DFT results

- CoHoSi2 in Cmcm: r2SCAN meta-GGA mean atomic volume 15.9 Å³ per atom [observed: volume = 15.36 Å³/atom (diffraction)]
- KSbS2 in C2/c, temperature: 300: Boltzmann equation in PET-MAD, on a structure that the potential relaxed and DFT didn't directionally averaged lattice contribution to the thermal conductivity at 300 K (MLFF + BTE) 1.22 W/(m·K), lattice thermal conductivity along the most conductive direction at 300 K from the Boltzmann transport equation with a machine-learned potential 1.69 W/(m·K), smallest eigenvalue of κ_lat (ML potential, phonon BTE, T = 300 K) 0.88 W/(m·K), MLIP-based Boltzmann-transport lattice thermal conductivity anisotropy (highest/lowest direction) at 300 K 1.93, isotopically pure mean κ_L at 300 K (MLIP, BTE) 1.22 W/(m·K), mean relative phonon linewidth at 300 K (BTE, machine-learning potential) 5.4 % [observed: thermal conductivity = 1.58 W/(m K) (300 K)]
- MgZnGe2As4 in I-4: r2SCAN+rVV10 electron effective mass m* 0.09 m₀
- BiO in R-3m: DFT-LDA mean atomic volume 19.2 Å³ per atom
- AgNa2AsI6 in R-3: HSE06 hybrid DFT calculated band gap 2.14 eV
- Hg5As2I4 in Cc: r2SCAN+rVV10 mean atomic volume 34.7 Å³ per atom
- GeTe in Imm2: optB86b-vdW mass per unit volume 6.11 g/cc, signed distance to the hull of all other phases (positive above) -52 meV/atom [observed: GeTe (rhombohedral, low-temperature, R3m): density = 6.2 g/cm³ (experimental density)]
- arsenopyrite-type RuSbTe: r2SCAN meta-GGA magnetic moment 0.00 μ_B/atom